Simulation summary

- germania (GeO2) (C2/m, #12): r²SCAN+D3(BJ) relative permittivity ε_r (electronic contribution, averaged over directions) 3.827, static refractive index n(0) averaged over directions 1.956; vs observed: GeO2 (P42/mnm): electronic permittivity 4.4 (along c); GeO2 (amorphous): refractive index 1.571
- AuCaSrP (F-43m, #216): GGA-PBEsol directionally averaged hole effective mass (harmonic mean) 0.130 mₑ, G_Hill 28.87 GPa, aggregate Young's modulus Y (VRH) 73.80 GPa, C11 118.6 GPa, C12 23.83 GPa
- Sn2Ca4SeO7 (Pm, #6): HSE06 hybrid DFT computed band gap E_g 1.4 eV
- SnGe5 (Imm2, #44), +4.5% biaxial strain parallel to (010): GGA-PBEsol min. optical phonon freq. at Γ (imag. as negative) 61.38 cm⁻¹
- Cu4Ni2Sn3Sb3 (R32), +3% biaxial strain in the (11-20) plane: DFT-LDA (remark: doubtful) ΔE vs. the undeformed cell 15.06 meV per atom
- Ca3SnSe4 (P4/mmm), -1.6% biaxial strain in the (001) plane: CHGNet 0.3.0 (machine-learned potential) volume 27 A^3/atom
- Al3BP4 (Amm2, #38): SG4 volume 18 A^3/atom
- Hf2ZrTiN4 (P-6m2): PET-MAD-S 1.6 (machine-learned potential) (remark: without LO-TO splitting) highest-frequency Γ mode without LO–TO splitting 661 cm⁻¹
- MnHfCl6 (R-3): GGA-PBEsol (remark: without LO-TO splitting) highest-frequency Γ mode without LO–TO splitting 340 cm⁻¹
- ZnMgO2 (C2/c, #15): SevenNet-l3i5 (machine-learned potential) (remark: without LO-TO splitting) highest-frequency Γ mode without LO–TO splitting 661 cm⁻¹
- TiCu2Ag2Te4 (I-42m, #121), -1.5% biaxial strain parallel to (001): r²SCAN0 computed minimum direct band gap 2.628 eV, ΔE vs. the undeformed cell 2.269 meV per atom, half-trace of the in-plane stress tensor (compression negative) -0.915 GPa
- TiZrTe4 (P2/m, #10): r²SCAN+D3(BJ) min. Te–1NN distance 2.786 Å, longest Te–X distance (X = first-shell neighbor) 2.880 Å
- InGa2Al2As5 (I-4m2), -3% uniaxial strain along [110]: SevenNet-0 (machine-learned potential) (remark: without LO-TO splitting) highest-frequency Γ mode without LO–TO splitting 329 cm⁻¹
- GaInS2 (P2_1/m, #11), +2.4% biaxial strain parallel to (010): r2SCAN meta-GGA volume 30 A^3/atom
- AlAuTi (F-43m, #216): DFT-LDA m_e* 0.61 mₑ
- Zn2Sc6O (Fm-3m): HSEsol Poisson's ratio (Voigt–Reuss–Hill average) 0.214, isotropic aggregate V_P 6.219 km s⁻¹, v_t (polycrystal) 3.750 km s⁻¹, Debye temperature from elastic constants 468.7 K